Computed values

Calculations on YTlRb2F6 (space group Fm-3m, No. 225) with r2SCAN0 yield a theoretical band gap of 6.71 eV.

Calculations on Mn4Mo3O13 (space group R3) with r2SCAN+U yield a formation energy of -1.92 eV per atom.

Calculations on InHg2Ba (space group Fm-3m, No. 225) with DFT (r2SCAN) yield a net magnetic moment of 0.00 μB per atom.

Calculations on WCl6 (space group R-3) with DFT (r2SCAN) yield a formation energy of -1.06 eV per atom. Measurements on WCl6 (R-3) find a formation enthalpy of -602.5 kJ/mol (298 K).

Calculations on BaPd3Pb2 (space group P6/mmm) (no spin) with DFT (r2SCAN) yield a volume of 24.1 Å³ per atom.

With DFT (r2SCAN), we obtain for ZnNi16Co6Y6 (space group Fm-3m, No. 225) a largest atomic moment of 1.84 μB, a magnetisation of 0.38 T, a size of the spin polarisation at Fermi level of 24 % and a lead of parallel spins over the best other order of 33 meV per magnetic atom.

Calculations on InAlTe2 (space group I4/mcm) with HSEsol yield a formation energy of -0.46 eV per atom.

With hybrid DFT (HSE06), we obtain for CaC2-III a theoretical least direct gap of 4.14 eV.

Calculations on MgPo (space group P63mc, No. 186) with HSEsol yield a volume of 36.1 Å³ per atom.

Calculations on Ag2TaNbS4 (space group P3m1) with r2SCAN+rVV10 yield a formation energy of -0.90 eV per atom.

Calculations on Fe2F7 (space group Imma) with DFT (PBE) yield a density of 2.82 g/cm³, an energy above competing phases of 13 meV/atom and a cohesive energy of 4.03 eV/atom.

Calculations on MgSn3Br8 (space group R-3m) with hybrid DFT (HSE06) yield a theoretical least direct gap of 2.81 eV.

Calculations on FeCaO3 (space group P21/m, No. 11) (double counting: following, kelvin: 600) with PBEsol+DMFT at 600 K with no U on the anions, paramagnetic yield a paramagnet's gap by DMFT of 0.5 eV, a paramagnet's largest lasting local moment along one axis by DMFT of 3.7 μB and a largest instantaneous local moment along one axis by DMFT of 3.82 μB.

With DFT (r2SCAN), we obtain for PtNaTe2 (space group R-3m, No. 166) a density of 7.46 g/cm³ and a states at Fermi level of 0.606 per eV per atom.

Calculations on ordered Li3Sn0.5Si0.5 (space group R-3m, No. 166) with a learned potential, on a structure that the potential relaxed and DFT didn't yield a volume by a learned potential, on a structure that it relaxed and DFT didn't of 15.86 Å³ per atom, a formation energy by a learned potential, on a structure that it relaxed and DFT didn't of -0.306 eV per atom and an energy above rivals by a learned potential, on a structure that it relaxed and DFT didn't of 49 meV per atom.

With DFT (PBE), we obtain for TlI (space group I41/a, No. 88) a volume of 44.0 Å³ per atom. Experiment gives TlI (Pm-3m) a volume of 36.99 Å³/atom (diffraction).

Calculations on Mn6NaK4Sb6 (space group I4/mmm, No. 139) with DFT (PBE) yield a volume of 27.7 Å³ per atom.

Calculations on TcK2I6 (space group P21/c, No. 14) with r2SCAN+rVV10 yield a volume of 38.2 Å³ per atom. In experiments on it, the volume is 38.60 Å³/atom (diffraction).

With DFT (r2SCAN), we obtain for Ga4Mo2Er (space group I4/mmm, No. 139) (remark: 4f moments left out) a net magnetic moment of 0.00 μB per atom.

With DFT (r2SCAN), we obtain for AlMgLaSi2 (space group P3m1, No. 156) a net magnetic moment of 0.00 μB per atom.

Calculations on CuYTl2Te3 (space group P63/mmc, No. 194) with r2SCAN+rVV10 yield a density of 7.18 g/cm³ and a cohesive energy of 3.73 eV/atom.

With DFT (r2SCAN), we obtain for Fe6Li4O11 (space group C2, No. 5) a theoretical band gap of 2.34 eV.

With r2SCAN+rVV10, we obtain for Cr2RbCsBr6 (space group Pc, No. 7) a density of 4.30 g/cm³ and a cohesive energy of 3.23 eV/atom.

With the filling of voids (a learned potential's choice of filling), we obtain for Gd4SbSe3 (space group I4/mmm, No. 139) a F atoms taken up per formula unit of 4.